AsTe2 in C2/m, No. 12
functional: GGA-PBEsol
average volume per atom: 27 Å3/atom

FrBrCl in C2/m, No. 12
functional: MS2
remark: doubtful
mh* (harmonic average over directions): 1.491 mₑ

AuPd3 in I4/mmm, No. 139
functional: r2SCAN+SOC
average volume per atom: 16 Å3/atom

PdNi2S4 in Cmmm, No. 65, external pressure of 3 GPa
functional: HSE
remark: without LO-TO splitting
top zone-centre optical mode: 360 cm-1

CrCo2 in P63/mmc
functional: LDA
heat of formation: 0.0 eV/atom

InSrBa2C in P4/mmm, No. 123
functional: MS-PBEl
average volume per atom: 35 Å3/atom

B3N2As in I-4m2, No. 119, external pressure of 7.5 GPa
functional: GGA-PBEsol
lowest zone-center optical phonon frequency (negative if imaginary): 253.5 cm-1
mean phonon thermal conductivity κph at a temperature of 300 K: 147.9 W m-1 K-1
in-plane (⊥ c) lattice thermal conductivity at room temperature: 178.2 W m-1 K-1
average lattice thermal conductivity of the isotopically pure crystal at room temperature: 154.7 W m-1 K-1

anhydrous copper nitroprusside (CuFeC5N6O)
functional: PBEsol+DMFT
largest lasting magnetic moment of any d shell in the paramagnetic regime: 0.776 μB
largest instantaneous d-shell moment m_inst: 1.518 μB

rock salt GaTe in Fm-3m, No. 225, -3% [111] uniaxial strain
functional: HSE
remark: without LO-TO splitting
top zone-centre optical mode: 84 cm-1
observed: unstrained GaTe (C2/m): highest zone-centre phonon = 284 cm⁻¹ (Raman scattering)

CdPt4Ba in F-43m, No. 216, (001)-plane biaxial strain: -1%
functional: PET-MAD-S 1.6 (machine-learned potential)
lowest zone-center optical phonon frequency (negative if imaginary): 61.16 cm-1

GaAl3Mn2Ti2 in I4mm, No. 107
functional: GGA-PBEsol
compression modulus: 131 GPa

In3AlP3As in Pmm2
functional: r²SCAN
unit-cell edge length a: 4.124 angstrom
lattice parameter b: 4.137 angstrom
lattice parameter c: 11.71 angstrom
density: 4.484 g/cm3
average nearest-neighbor distance: 2.506 angstrom

BaIn2 in Imma, -0.75% biaxial strain in the (001) plane
functional: r²SCAN
average volume per atom: 32 Å3/atom

RhSrP in P-6m2, No. 187
functional: MACE-MPA-0 (machine-learned potential)
compression modulus: 88 GPa

A15 Mo3Al in Pm-3n
functional: GGA-PBEsol
average volume per atom: 15 Å3/atom

TiTaCu in P4/nmm, at 9 GPa
functional: HSE
average volume per atom: 15 Å3/atom

hexagonal GaN, (10-10)-plane biaxial strain: +1%
functional: TM
average volume per atom: 12 Å3/atom
observed: unstrained GaN (P63mc): volume = 11.52 Å³/atom (diffraction)

MoP in Cmcm, No. 63
functional: HISS
electronic density of states near the Fermi level (within about 0.2 eV): 0.398 states/eV per atom
average vF: 6.659 10⁵ m/s

Ti5TaN6 in P-3m1
functional: HISS
average volume per atom: 9 Å3/atom

Cd4Zn2SeTe5 in P3m1, No. 156
functional: GGA-PBEsol
calculated minimum direct band gap: 0.464 eV

Al4AuRhY2 in Amm2, No. 38
functional: PBEsol+DMFT
largest lasting magnetic moment of any d shell in the paramagnetic regime: 0.022 μB
largest instantaneous d-shell moment m_inst: 1.140 μB
m*/m_band: 1.010

In4P2AsSb in P3m1, No. 156, external pressure of 1 GPa
functional: GGA-PBEsol
remark: without LO-TO splitting
top zone-centre optical mode: 317 cm-1

AlGa4ScAs6 in P3m1, No. 156
functional: OFR2
average volume per atom: 23 Å3/atom

CrAs2 in P63/mmc, No. 194
functional: r2SCAN-L
calculated Eg: 0.0 eV